Simulation summary

According to r²SCAN, BaGeHgSr (F-43m) has a bulk modulus B_0 of 34 GPa.
According to r2SCAN+rVV10, Zr(CN2)2 (Pbcn) has a bulk modulus B_0 of 45 GPa.
According to r2SCAN+U, samarium vanadate (P21/c) has a bulk modulus B_0 of 117 GPa. Experimentally, SmVO4 (I41/amd) has a bulk modulus of 129 GPa (powder, high-pressure X-ray diffraction in methanol-ethanol-water).
According to r²SCAN, GeN3Ti4 (P63/mmc) has a bulk modulus B_0 of 225 GPa.
According to r²SCAN, ordered LuI0.5Br2.5 (C2) has a bulk modulus B_0 of 7 GPa.
According to r²SCAN, Be2N3P (Cc) has a bulk modulus B_0 of 231 GPa.
At the r²SCAN level, GaAlP2 (Cm) shows a bulk modulus B_0 of 76 GPa.
At the r²SCAN level, CuK2S2Se2V (C2) shows a bulk modulus B_0 of 22 GPa.
At the r2SCAN+rVV10 level, Pb3SSe2 (P63/mmc) shows a bulk modulus B_0 of 56 GPa.
At the r2SCAN+rVV10 level, lithium phosphide (Pm-3n) shows a bulk modulus B_0 of 46 GPa. As measured, Li3P (hexagonal Na3As-type, P63/mmc) has a bulk modulus of 30 GPa (powder, 300 K, XRD pressure-volume data).
At the r²SCAN level, GeLu5Pb3 (C2/m) shows a bulk modulus B_0 of 66 GPa.
According to r²SCAN, Li2Zr3N4 (R-3m) has a bulk modulus B_0 of 182 GPa.
According to r²SCAN, fluorite cadmium fluoride has a bulk modulus B_0 of 113 GPa. Experiment gives it a bulk modulus of 106 GPa.
At the r²SCAN level, CdO16Sb8Zn3 (P222) shows a bulk modulus B_0 of 34 GPa.
At the r²SCAN level, BaCrO6Te (C2) shows a bulk modulus B_0 of 99 GPa.
According to r²SCAN, CaCdS2 (P3m1) has a bulk modulus B_0 of 53 GPa.